We ran DFT (r2SCAN) on Na$_{3}$AgS$_{2}$ in R-3c and found that its volume per atom is 23.1 Å3/atom. Experiment gives Na3AgS2 (Ibam) a volume of 23.06 Å³/atom (diffraction). We ran DFT (r2SCAN) on Cs2Ni3Sn7 in P6/mmm and found that its volume per atom is 31.0 Å3/atom. When RbTaSe$_{3}$ in Cmc2$_{1}$ is calculated with r2SCAN+rVV10, the volume per atom is 28.4 Å3/atom. We ran DFT (r2SCAN) on Li$_{2}$ZnO$_{2}$ in P2$_{1}$/m and found that its volume per atom is 10.5 Å3/atom. When Sc6Co2In in Immm is calculated with DFT (r2SCAN), the volume per atom is 20.3 Å3/atom. We ran DFT (r2SCAN) on cubic double perovskite Sr$_{2}$NiIrO$_{6}$ and found that its volume per atom is 12.1 Å3/atom. When LaMn2O6Sr in Fm-3m is calculated with DFT (r2SCAN), the volume per atom is 11.4 Å3/atom. When KNiAs in P4/nmm is calculated with r2SCAN+rVV10, the volume per atom is 27.0 Å3/atom. When VSiP in P4/nmm is calculated with DFT (LDA), the volume per atom is 12.7 Å3/atom. We ran DFT (r2SCAN) on LiN in Pmmm and found that its volume per atom is 9.0 Å3/atom. We ran DFT (r2SCAN) on Zr$_{5}$Si$_{3}$ in I4/mcm and found that its volume per atom is 19.1 Å3/atom. When Zr5Si3 (P63/mcm) is measured, the volume is 18.71 Å³/atom (diffraction). We ran DFT (r2SCAN) on TiW2Re2C4 in R-3m (no spin) and found that its volume per atom is 10.8 Å3/atom.